Computed values

Within HSE06 hybrid DFT, C6H18Cl2N2O2Zn (P2_1, monoclinic) is found to have a calculated energy gap of 6.56 eV. RbIBr (I4/mmm, tetragonal) was studied in HSE06 hybrid DFT, where its calculated energy gap equals 2.81 eV. Within r²SCAN+rVV10, Mg5Al2Sb6 (Pbam, orthorhombic) is found to have a calculated energy gap of 0.00 eV. Within HSE06 hybrid DFT, silver indium selenide (P3m1, trigonal) is found to have a calculated energy gap of 0.00 eV. Experiment gives AgInSe2 (I-42d) a band gap of 1.2 eV (powder, optical band gap). Sr3Co2TiO9 (C2, monoclinic) was studied in HSE06 hybrid DFT, where its calculated energy gap equals 0.00 eV. Within HSE06 hybrid DFT, K3Cu2PuCl9 (C2/m) is found to have a calculated energy gap of 0.00 eV. Within HSE06 hybrid DFT, CsCaPS4 (P2_1/m, monoclinic) is found to have a calculated energy gap of 3.79 eV. Within HSE06 hybrid DFT, Ba2LaCrO6 (C2/m) is found to have a calculated energy gap of 1.77 eV. CsMn2F6 (Imma, orthorhombic) was studied in HSE06 hybrid DFT, where its calculated energy gap equals 1.12 eV. Within HSE06 hybrid DFT, NaSc(HPO4)2 (Cc, monoclinic) is found to have a calculated energy gap of 7.11 eV. Within HSE06 hybrid DFT, Ba5Sb2OS (P4/mmm) is found to have a calculated energy gap of 1.15 eV. V2FeRuSb2 (Pm, monoclinic) was studied in r2SCAN meta-GGA, where its calculated energy gap equals 0.00 eV. Y6NiSe3S2 (C2/m, monoclinic) was studied in HSE06 hybrid DFT, where its calculated energy gap equals 0.00 eV. Within HSE06 hybrid DFT, Ra3CaPb2O6 (P-3m1, trigonal) is found to have a calculated energy gap of 3.09 eV. Within HSE06 hybrid DFT, Na2PrHoS4 (P2/m, monoclinic) (remark: 4f levels left out) is found to have a calculated energy gap of 3.08 eV. Within HSE06 hybrid DFT, Na2MnFeO4 (P2/m, monoclinic) is found to have a calculated energy gap of 1.81 eV. Within r²SCAN+rVV10, Tl5I5Br (C2/m, monoclinic) is found to have a calculated energy gap of 0.00 eV. BaCo2Sn2 (C2/c, monoclinic) was studied in HSE06 hybrid DFT, where its calculated energy gap equals 0.00 eV. V5Te8 (P-3m1) was studied in HSE06 hybrid DFT, where its calculated energy gap equals 0.00 eV. Within HSE06 hybrid DFT, KNaWO2F4 (P4/nmm, tetragonal) is found to have a calculated energy gap of 4.07 eV. Tl6Ge2O7 (P-3) was studied in HSE06 hybrid DFT, where its calculated energy gap equals 2.26 eV. Y2ScIn3Te6 (C2/m, monoclinic) was studied in HSE06 hybrid DFT, where its calculated energy gap equals 0.07 eV. Within HSE06 hybrid DFT, Ca3Mn2O6 (I4/mmm, tetragonal) is found to have a calculated energy gap of 2.81 eV. Within HSE06 hybrid DFT, BaV2O4(SeO3)2·H2O (P2_1/c, monoclinic) is found to have a calculated energy gap of 2.62 eV. ZrCo2Pd (P4/mmm) was studied in r2SCAN meta-GGA, where its calculated energy gap equals 0.00 eV. Within r2SCAN meta-GGA, Sr3Cu4Zn7 (C2/m, monoclinic) is found to have a calculated energy gap of 0.00 eV. Within HSE06 hybrid DFT, SrSe2 (I4/mcm) is found to have a calculated energy gap of 1.49 eV. Ca2TeS (P6_3/mmc, hexagonal) was studied in HSE06 hybrid DFT, where its calculated energy gap equals 2.12 eV. Within GW (G0W0 from r²SCAN), rubidium metavanadate (Pbcm, orthorhombic) is found to have a calculated energy gap of 5.64 eV. When RbVO3 (Pbcm) is measured, the band gap is 3.1 eV (powder, 295 K, diffuse reflectance). Within r2SCAN meta-GGA, La3Ru2Pd2Ge4 (Immm, orthorhombic) is found to have a calculated energy gap of 0.00 eV. Within HSE06 hybrid DFT, Tl2UBr8 (C2/m) is found to have a calculated energy gap of 0.00 eV. Within HSE06 hybrid DFT, RbPa2Se5 (Immm, orthorhombic) is found to have a calculated energy gap of 0.00 eV.